GW (G0W0@r2SCAN) run on NiCaO3 (P63mc) finished: calculated direct gap E_g^dir = 3.00 eV
GW (G0W0@r2SCAN) run on Cu2AgAsS4 (I-42m) finished: calculated direct gap E_g^dir = 1.00 eV, calculated band-gap energy (incl. SOC) = 0.99 eV, calculated spin-orbit-corrected direct band-gap energy = 0.99 eV
GW (G0W0@r2SCAN) run on CdZn2O3 (Cc) finished: calculated direct gap E_g^dir = 1.96 eV, calculated band-gap energy (incl. SOC) = 1.94 eV, calculated spin-orbit-corrected direct band-gap energy = 1.94 eV
GW (G0W0@r2SCAN) run on Ag3SbS4 (I-42m) finished: calculated direct gap E_g^dir = 1.26 eV, calculated band-gap energy (incl. SOC) = 1.22 eV, calculated spin-orbit-corrected direct band-gap energy = 1.22 eV
G0W0@r2SCAN run on gamma-Ag2WO4 (Fd-3m), on the r2SCAN structure finished: calculated direct gap E_g^dir = 3.85 eV [experiment: band gap 3.21 eV (powder, diffuse reflectance)]
GW (G0W0@HSE06) run on Ga2CuAsSe2 (I-4m2) finished: calculated direct gap E_g^dir = 1.18 eV, calculated band-gap energy (incl. SOC) = 1.14 eV, calculated spin-orbit-corrected direct band-gap energy = 1.14 eV
GW (G0W0@r2SCAN) run on zinc(II) oxide (R3m) finished: calculated direct gap E_g^dir = 3.07 eV, calculated band-gap energy (incl. SOC) = 3.05 eV, calculated spin-orbit-corrected direct band-gap energy = 3.05 eV [experiment: ZnO (P63mc): band gap 3.2 eV (bulk); ZnO (phase not stated): band gap 3.35 eV (bulk literature value)]
G0W0@r2SCAN, plus r2SCAN's shift by spin-orbit coupling run on Rb2Cu2TiS4 (P42/mcm), on the r2SCAN structure finished: calculated direct gap E_g^dir = 3.23 eV
G0W0@r2SCAN run on Th2Se5 (Pbcn), r²SCAN-relaxed geometry finished: calculated direct gap E_g^dir = 1.47 eV
DFT-r2SCAN run on RuLaSbO6 (P312) finished: calculated direct gap E_g^dir = 0.52 eV, calculated band-gap energy (incl. SOC) = 0.48 eV
r2SCAN+rVV10 run on BiCa4Se2 (Cmcm) finished: calculated direct gap E_g^dir = 0.63 eV, calculated band-gap energy (incl. SOC) = 0.40 eV
DFT-HSE06 run on CoRhTaO6 (P42nm) finished: calculated direct gap E_g^dir = 1.10 eV